Calculated properties

When TiSiO4 (Cmmm) is calculated with HSE03, the theoretical minimum direct band gap is 2.310 eV.
We ran PBE on TaZrHfN3 (P3m1) (at a pressure of 20 GPa) and found that its lattice parameter along the a axis is 3.134 Å, its c lattice constant is 15.28 Å, its crystal density is 12.59 g/cm3, its avg. NN distance r_NN is 2.197 Å, its smallest first-neighbour distance of hafnium is 2.197 Å and its distance from hafnium to the furthest atom in its first coordination sphere is 2.227 Å.
We ran PET-OMAD-S (machine-learned potential) on AgLaO2 (R-3m) (at a pressure of 5 GPa) (remark: doubtful: it relaxed to a cell whose proportions differ from the given one's by over 8%) and found that its volume is 18 Å³/atom.
We ran vdW-DF-C09 on CuAuO4 (Amm2) (at a pressure of 1 GPa) and found that its near-Fermi-level density of states (DOS, window half-width ≈ 0.2 eV) is 0.586 states/eV per atom.
When an atomically thin sheet of GaAsSe2Te is calculated with RPBE (remark: doubtful), the EA is 4.7 eV.
When ordered WGe0.25Si1.75 (Pm) (+0.8% equibiaxial strain in (001)) is calculated with MACE-MPA-0 (machine-learned potential), the ΔE vs. the undeformed cell is 3.394 meV per atom and the average in-plane normal stress (+ tensile, − compressive) is 4.880 GPa.
We ran PET-OMat-S (machine-learned potential) on Pt3CoHf2Si4 (C222) and found that its formation enthalpy is -0.8 eV atom⁻¹.
We ran PBEsol on NiFeO2 (C2/m) ([010] axis strained uniaxially by +0.5%) and found that its volume is 9 Å³/atom.
When BaCaTiZrO6 (F-43m) (on the lattice of SrCaTiZrO6) is calculated with r²SCAN, the avg. NN distance r_NN is 2.134 Å and the average distance from the Ba site to its 12 nearest neighbors is 2.834 Å.
When TiSn2Pb3O9 (Pm) is calculated with HSE03, the theoretical E_g is 2.8 eV.
When SnRbCsF6 (P3m1) (-1% equibiaxial strain in (10-10)) is calculated with LDA, the electron effective mass is 0.66 m_0.
We ran MACE-MPA-0 (machine-learned potential) on CoTiGe (P-62m) (+1.5% equibiaxial strain in (0001), other strain components zero) and found that its ΔE vs. the undeformed cell is 6.666 meV per atom and its average in-plane normal stress (+ tensile, − compressive) is 4.926 GPa.
We ran LDA on a sheet of Sb2SeTe2 (+1.5% biaxial strain in its plane) (remark: doubtful) and found that its EA is 5.1 eV.
We ran PBEsol on AlGa5P6 (P3m1) and found that its lattice parameter along the a axis is 3.849 Å, its c lattice constant is 18.84 Å, its crystal density is 3.857 g/cm3, its avg. NN distance r_NN is 2.355 Å, its smallest first-neighbour distance of aluminum is 2.359 Å and its distance from aluminum to the furthest atom in its first coordination sphere is 2.365 Å.
We ran LAK on GaTlSe2 (P-6m2) (remark: doubtful: it includes the strain energy of another functional's geometry) and found that its formation enthalpy is -0.4 eV atom⁻¹.
We ran PET-OMAD-S (machine-learned potential) on Al2InSbAs2 (Imm2) and found that its lowest ω_opt(Γ) (< 0 if imaginary) is 49.56 cm⁻¹.
When ordered Sn0.25Si0.75O2 (C2/m) is calculated with PBEsol, the lowest ω_opt(Γ) (< 0 if imaginary) is 173.1 cm⁻¹, the orientationally averaged electronic relative permittivity ε_r,∞ is 3.753 and the mean long-wavelength refractive index is 1.937.
When Y2Ru2GeSi (Pmn21) (+1% uniaxial strain along [100]) is calculated with PET-OMat-S (machine-learned potential), the ΔE vs. the undeformed cell is 0.642 meV per atom and the uniaxial stress (+ tensile, − compressive) is 1.133 GPa.
When PbSiO3 (Pm-3m) (-0.8% biaxial strain in the (111) plane) is calculated with PBE, the reciprocal of the direction-averaged inverse hole effective mass is 0.490 m_0, the ΔE vs. the undeformed cell is 2.432 meV per atom and the average in-plane normal stress (+ tensile, − compressive) is -4.247 GPa.
We ran PBEsol on BaSrHf2O6 (P4/mmm) (-1.5% biaxial strain in the (110) plane) and found that its reciprocal of the direction-averaged inverse hole effective mass is 1.176 m_0, its ΔE vs. the undeformed cell is 7.387 meV per atom and its average in-plane normal stress (+ tensile, − compressive) is -5.543 GPa.
We ran AM05 on Ruddlesden–Popper Ti2Sr3O7 and found that its electron effective mass is 0.58 m_0.
We ran PBE on an atomically thin sheet of AlSb and found that its avg. NN distance r_NN is 2.574 Å, its thickness d from the bottommost to the topmost atom is 0.000 Å, its lattice parameter along the a axis is 4.458 Å and its average distance from the Sb site to its 3 nearest neighbors is 2.574 Å.
We ran PBE on HfZr3O8 (Amm2) (+0.75% biaxial strain in the (001) plane) and found that its volume is 12 Å³/atom.
Measurements on GaAl3N4 (alloy, P63mc) find a band gap of 5.2 eV (film, doped, 295 K, photoluminescence). When GaAl3N4 (P3m1) (+1.5% biaxial strain in the (0001) plane) is calculated with GW (G0W0 from PBE), the theoretical E_g is 4.7 eV.